Task: estimate the SevenNet-l3i5 (machine-learned potential) result for CrP2 (chromium diphosphide) (space group #187) (remark: without LO-TO splitting).
Answer: highest Γ-point phonon frequency 596 cm⁻¹

In experiments on unstrained MgSiN2 (wurtzite-derived orthorhombic, Pna21), the highest zone-centre phonon is 1026 cm⁻¹ (powder, Raman).
Q: What does PBEsol give for chalcopyrite magnesium silicon nitride (+2.4% biaxial strain in the (001) plane) (remark: without LO-TO splitting)?
A: The highest Γ-point phonon frequency is 858 cm⁻¹.

Task: estimate the PET-MAD-S 1.6 (machine-learned potential) result for Ba2N6IBr (space group Pm) (remark: without LO-TO splitting).
Answer: highest Γ-point phonon frequency 2126 cm⁻¹

Task: estimate the PET-OMAD-S (machine-learned potential) result for NiAl3 (nickel trialuminide) (space group #47) (+0.8% biaxial strain in the (001) plane) (remark: without LO-TO splitting).
Answer: highest Γ-point phonon frequency 432 cm⁻¹